First-principles data

| crystal | space group | system | method | remark | result | experiment |
|---|---|---|---|---|---|---|
| In4P3As | Cm | - | PET-MAD-S 1.6 (machine-learned potential) | - | shear modulus (Hill average) 28.96 GPa; Young's modulus (Hill average) 75.28 GPa; Poisson's ratio (Hill average) 0.300; Vickers hardness (empirical estimate) 4.373 GPa; longitudinal speed of sound in a polycrystal 4.530 km/s; transverse speed of sound in a polycrystal 2.422 km/s | - |
| Y<sub>2</sub>O<sub>3</sub> | #167 | - | MACE-MPA-0+D3(BJ) (machine-learned potential) | - | elastic constant C44 62.74 GPa; Poisson's ratio (Hill average) 0.311; longitudinal speed of sound in a polycrystal 6.522 km/s; transverse speed of sound in a polycrystal 3.418 km/s; elastic Debye temperature 465.0 K | Y2O3 (Ia-3): Poisson's ratio = 0.29 (Raytran commercial grade), transverse speed of sound = 3.712 km/s (polycrystal, 99.7% dense, ultrasonic); Y2O3 (cubic, Ia-3): longitudinal speed of sound = 6.66 km/s (polycrystal, 298 K, resonance), Debye temperature = 465 K (single crystal) |
| SbBr<sub>3</sub> | #148 | Sn dopant on a Sb site (Sn<sub>Sb</sub>), site fraction 1/8 | PBE+D3(BJ) | - | net spin moment of the cell 0.996 μB; largest spin moment on one atom 0.264 μB | - |
| In<sub>2</sub>CuCoLi<sub>4</sub> | #160 | Ni dopant on a Li site (Ni<sub>Li</sub>) (next to 1 Co, 3 Cu and 4 Li), site fraction 1/16 | DFT-PBEsol | doubtful | net spin moment of the cell 0.364 μB; largest spin moment on one atom 0.932 μB | - |
| GaIn<sub>2</sub>N<sub>2</sub>As | #44 | (010) face, film thickness 7.5 Å | PBE+D3 | - | work function 4.14 eV | - |
| HfZrSe<sub>4</sub> | #119 | (100) face, film thickness 5.3 Å | DFT-PBEsol | - | calculated smallest direct gap 0.868 eV | - |
| CsNa2BO3 | Pmmn | (100) surface, 8.8 Å film | HSE06@PBE | - | calculated smallest direct gap 3.417 eV | - |
| L10 NiCo | - | (110) face, film thickness 10.3 Å | DFT (r2SCAN) | doubtful: it includes the strain energy of another functional's geometry | surface energy 2.51 J/m² | - |